Computed values

Q: What does HSE06 give for AlInAs2 in No. 33?
A: The computed Eg^dir is 1.61 eV and the computed band gap with SOC is 1.50 eV.

In experiments on WCu2S4 (I-42m), the optical gap is 2.1 eV (roughly, at an unstated temperature, by diffuse reflectance, on a powder).
Task: estimate the HSE06 result for I-WCu2S4.
Answer: computed Eg^dir 2.80 eV and computed band gap with SOC 2.45 eV